DFT results

- N1 Nb1 V1 (space group #129): r2SCAN+SOC D(E) averaged from about 0.2 eV below to about 0.2 eV above EF 0.479 states/eV per atom
- Al5 As2 Sb3 (space group #166): r2SCAN lowest Γ-point phonon frequency excluding acoustic modes (imaginary reported as negative) 46.05 cm^-1
- Ta3Tl (space group P4/mmm): GAM (remark: without LO-TO splitting) maximum zone-center phonon frequency (no LO-TO splitting) 191 cm^-1
- C1 N2 Nb6 (space group #149): PET-OMAD-S (machine-learned potential) G_VRH 101.9 GPa, isotropic Young's modulus in the Voigt–Reuss–Hill (VRH) scheme 265.9 GPa, c11 350.4 GPa, c12 150.9 GPa, c13 172.2 GPa, c33 351.5 GPa
- Ag1 Bi1 Sr1 (space group #109), 1 GPa: r2SCAN a 4.676 Å, c lattice constant 16.91 Å, theoretical density 7.264 g/cm3, average distance from each atom to its closest neighbor 3.030 Å, shortest Bi–neighbor distance in the first coordination shell 2.755 Å, maximum distance from Bi to its first-shell neighbors 2.771 Å
- Pb1 S1 Se1 Sn1 (space group #10), -0.5% strain applied along the [100] axis: GAM mean atomic volume 29.6 Å^3/atom
- Ge1 Sn1 Zr4 (space group #74): PBEsol D(E) averaged from about 0.4 eV below to about 0.4 eV above EF 0.751 states/eV per atom
- Au3 Cr1 (space group #221): HSE06 net magnetization 1.18 μB per atom
- GeBi4Te7 (space group P-3m1), -2.4% uniaxial strain along [11-20]: GW (G0W0 from PBEsol) computed bandgap energy 0.80 eV; vs experimental value: unstrained GeBi4Te7 (P-3m1): band gap = 0.22 eV (0 K, intrinsic conductivity against temperature)
- Ag3B (space group P6322), on the lattice of Pd3B: optB88-vdW D(E) averaged from about 0.2 eV below to about 0.2 eV above EF 0.176 states/eV per atom
- O6 Se2 Si1 (space group #14): r2SCAN theoretical density 3.963 g/cm3, average distance from each atom to its closest neighbor 1.720 Å, a 4.935 Å, b 6.750 Å, c lattice constant 8.588 Å, lattice parameter β (conventional cell) 124.3 °
- Rh7 Ti1 (space group #225): HSEsol lowest Γ-point phonon frequency excluding acoustic modes (imaginary reported as negative) 129.4 cm^-1
- 2H-molybdenum(IV) telluride, +0.5% strain applied along the [112̄0] axis: r2SCAN+rVV10 a 3.547 Å, c lattice constant 14.19 Å, theoretical density 7.518 g/cm3, average distance from each atom to its closest neighbor 2.723 Å, shortest Mo–neighbor distance in the first coordination shell 2.723 Å, maximum distance from Mo to its first-shell neighbors 2.727 Å; vs experimental value: unstrained MoTe2 (hexagonal, P63/mmc): density = 7.7 g/cm³ (298 K); unstrained MoTe2 (P63/mmc): a = 3.52, c = 13.91 Å (single crystal, 100 K, single-crystal X-ray diffraction)
- Cr1 Cu1 Ga2 Rh4 (space group #123), 10 GPa: PBEsol mean atomic volume 12.6 Å^3/atom
- CsIrS2 (space group R-3m): PBEsol CBM effective mass 0.36 mₑ
- Y2CN2O2 (space group P-3m1), -1.5% biaxial strain in the (0001) plane: DD-RSH-CAM computed bandgap energy 6.28 eV
- barium magnesium tetrafluoride (space group #63): PET-MAD-S 1.6 (machine-learned potential) formation energy -4.05 eV per atom
- ω-columbium, +3% strain along [11̄00], no Poisson relaxation: r2SCAN (remark: without LO-TO splitting) maximum zone-center phonon frequency (no LO-TO splitting) 186 cm^-1
- Ba1 Cu2 Mg1 P2 (space group #164), (112̄0)-plane biaxial strain: -0.5%: PET-MAD-S 1.6 (machine-learned potential) mean atomic volume 18.4 Å^3/atom
- Au2 Hg1 Se1 Sn1 Te3 (space group #8): MACE-MPA-0 (machine-learned potential) (remark: without LO-TO splitting) maximum zone-center phonon frequency (no LO-TO splitting) 160 cm^-1
- As1 Bi1 Ga1 In1 (space group #115): PBEsol+D3 D(E) averaged from about 0.2 eV below to about 0.2 eV above EF 0.069 states/eV per atom
- O8 Sc1 Sr2 Y3 (space group #31): r2SCAN static εr 19.2
- Hg4 Mg1 Se4 Te1 (space group #44): PBEsol mean atomic volume 29.5 Å^3/atom
- Ba1 C1 F2 Mg1 O3 (space group #176): HSE03 computed min. direct gap 7.552 eV
- Pt1 Rh1 V1 W1 (space group #47), shear strain of +1.5% between the [100] and [001] directions: HSE06 lowest Γ-point phonon frequency excluding acoustic modes (imaginary reported as negative) 113.7 cm^-1
- Cl6 Ir1 Li1 Rb2 (space group #87): LDA mean atomic volume 21.9 Å^3/atom
- SrPt2Zn3 (space group P6/mmm): r2SCAN lowest Γ-point phonon frequency excluding acoustic modes (imaginary reported as negative) 82.78 cm^-1
- zirconium monosulfide (space group #129): WC D(E) averaged from about 0.4 eV below to about 0.4 eV above EF 0.628 states/eV per atom
- In2 N1 Ti2 (space group #166): MACE-MPA-0 (machine-learned potential) K0 121 GPa
- Ca2 F2 Ge1 Te2 (space group #115): r2SCAN lowest Γ-point phonon frequency excluding acoustic modes (imaginary reported as negative) 30.62 cm^-1
- Ta4 V1 W1 (space group #123): HSE06 K0 217 GPa
- Ni6 Ta1 Zn1 (space group #187): r2SCAN+rVV10 D(E) averaged from about 0.2 eV below to about 0.2 eV above EF 0.665 states/eV per atom